When HfSiC2 (No. 186) (+3% uniaxial strain parallel to [11-20]) is calculated with CHGNet 0.3.0 (machine-learned potential), the total energy per atom referenced to zero strain is 5.148 meV/atom and the uniaxial stress (tension positive) is 4.454 GPa.

When BaTeSe (No. 69) (+0.5% (010) biaxial strain) is calculated with PET-OMat-S (machine-learned potential), the mean atomic volume is 36.8 Å³/atom.

We ran DFT-PBEsol on Mn2Co4GaSn (No. 166) and found that its N(E) within ~0.2 eV of EF is 0.445 states/eV per atom, its spin polarization around the Fermi energy is 76.02 % and its maximum atom-resolved spin moment is 2.783 μ_B.

When YNbO4 (No. 4) is calculated with DFT-r2SCAN, the me* is 1.55 mₑ.

When ZrO2 (No. 137) is calculated with DFT-PBEsol (remark: without LO-TO splitting), the highest phonon wavenumber at q = 0 (without LO–TO splitting) is 641 1/cm. In experiments on ZrO2 (P42/nmc), the highest zone-centre phonon is 648 cm⁻¹ (tetragonal, powder, Raman spectroscopy).

We ran DFT (LDA) on As2Te2S (R3m) (remark: doubtful: the gap is so narrow that the bands may be inverted) and found that its me* is 0.06 mₑ.

When a two-dimensional (2D) nanosheet of GeBi2Te4 (uniaxial Δa/a0 = +1%, with a the shortest lattice vector) is calculated with PBE0@PBE, the calculated minimum direct band gap is 1.465 eV.

When Mg2SiO4 (No. 164) ((10-10) plane strained biaxially by +3%, remaining dimensions unchanged) is calculated with DFT-PBEsol, the average nearest-neighbour interatomic distance is 1.795 Å, the min. Mg–1NN distance is 2.100 Å and the distance from magnesium to the furthest atom in its first coordination sphere is 2.302 Å.

We ran HSE06@PBE on ordered In0.125Ga0.875N (No. 35) and found that its calculated band gap Eg is 2.04 eV.

We ran PBEsol+D3(BJ) on BaSrO2 (R-3m) (-4.5% biaxial strain in the (0001) plane) and found that its reciprocal of the direction-averaged inverse hole effective mass is 1.228 mₑ, its total energy per atom referenced to zero strain is 37.87 meV/atom and its average in-plane stress (tensile positive) is -7.776 GPa.

When Mg5ZnO6 (No. 65) (-0.5% (001) biaxial strain) is calculated with DFT-PBEsol, the distance from zinc to the furthest atom in its first coordination sphere is 2.129 Å and the relative change in the (001) interplanar spacing is 0.357 %.

We ran DFT-PBEsol on GeSi2N4 (No. 160) (at p = 8 GPa) and found that its reciprocal of the direction-averaged inverse hole effective mass is 0.833 mₑ.

We ran DFT-r2SCAN on Ge3TiO8 (No. 10) (at the lattice parameters of Ge3HfO8) and found that its me* is 0.43 mₑ.

We ran PW91 on HfRuN2 (No. 187) (at the lattice parameters of HfZrN2) (remark: doubtful) and found that its average Fermi velocity is 2.165 10⁵ m/s.

When In4SbAlAs5P (No. 8) is calculated with DFT-PBE, the mean atomic volume is 28.6 Å³/atom.

We ran rigid-ion Morse (force field) on MgZn5O6 (No. 156) (+3% uniaxial strain parallel to [1-100]) and found that its mean atomic volume is 11.7 Å³/atom.

When ThHg2 (P63/mmc) is calculated with DFT-PBEsol, the mean atomic volume is 24.9 Å³/atom. Experiment gives it a volume of 24.96 Å³/atom (diffraction).

We ran DFT-PBE on a two-dimensional (2D) nanosheet of GeSSe and found that its average nearest-neighbour interatomic distance is 2.486 Å, its separation of the outermost nuclei along the surface normal is 3.093 Å, its cell parameter a is 3.532 Å, its unit-cell edge length b is 6.126 Å and its Ge-site bond length averaged over the 6 nearest neighbours is 2.508 Å.

We ran DFT-PBEsol on a sheet of CrOBr and found that its ionisation energy is 5.13 eV.

When Cu6GaBi (P-6m2) (-0.5% biaxial strain in the (0001) plane) is calculated with PET-OMat-S (machine-learned potential), the total energy per atom referenced to zero strain is 0.224 meV/atom and the average in-plane stress (tensile positive) is -0.490 GPa.

When Pd2Co7Sn3 (No. 156) is calculated with PET-OMat-S (machine-learned potential), the wavenumber of the lowest-lying optical phonon at the Brillouin zone centre (negative if imaginary) is 34.97 1/cm.

We ran SevenNet-l3i5 (machine-learned potential) on Mg2Ge3O8 (No. 186) and found that its mean atomic volume is 10.7 Å³/atom.

We ran HSE03 on Th2N2S (No. 139) and found that its calculated minimum direct band gap is 2.619 eV.

We ran DFT (LDA) on SnWO5 (No. 6) ([100]–[010] shear strain: +1.8%) (remark: doubtful: the cells may differ in a second way, such as a distortion that only some of them made, so their differences needn't come from the stated change) and found that its me* is 0.51 mₑ.

When HfO2 (No. 137) (+1% (001) biaxial strain) is calculated with DFT-PBEsol, the cell parameter a is 3.588 Å, the cell parameter along the c axis is 5.111 Å, the density ρ is 10.63 g/cm3, the average nearest-neighbour interatomic distance is 2.067 Å, the min. Hf–1NN distance is 2.067 Å and the distance from hafnium to the furthest atom in its first coordination sphere is 2.067 Å. In the lab, unstrained HfO2 (phase not stated) shows a density of 10.2 g/cm³.

When SrZnSn2O6 (No. 146) (at the lattice parameters of ZnCdSn2O6) is calculated with DFT-HSE06, the calculated band gap Eg is 3.55 eV.

When LiCdMnF6 (No. 15) is calculated with PBE+U, the maximum atom-resolved spin moment is 3.830 μ_B.

When ordered Hf0.25Zr0.75O2 (No. 25) (-1.2% uniaxial strain parallel to [001]) is calculated with PET-OMAD-S+D3(BJ) (machine-learned potential), the total energy per atom referenced to zero strain is 1.411 meV/atom and the uniaxial stress (tension positive) is -3.704 GPa.

We ran rev-vdW-DF2 on ordered W0.5Mo0.5O3 (No. 11) (-1.6% uniaxial strain parallel to [010]) and found that its reciprocal of the direction-averaged inverse hole effective mass is 1.758 mₑ, its total energy per atom referenced to zero strain is 2.475 meV/atom and its uniaxial stress (tension positive) is -3.849 GPa.

When Mg3P2 (No. 164) is calculated with PET-MAD-S 1.6 (machine-learned potential), the mean atomic volume is 19.4 Å³/atom. Experimentally, Mg3P2 (Pn-3m) has a volume of 20.75 Å³/atom (diffraction).

We ran GFN1-xTB (tight binding) on Nb3MoS2Se6 (No. 156) (remark: doubtful: it relaxed to a cell whose proportions differ from the given one's by over 8%) and found that its mean atomic volume is 17.7 Å³/atom.

When CdHgAsCl (No. 156) (at the lattice parameters of CdHgPCl) is calculated with DFT-PBE, the average nearest-neighbour interatomic distance is 2.597 Å and the As-site bond length averaged over the 4 nearest neighbours is 2.554 Å.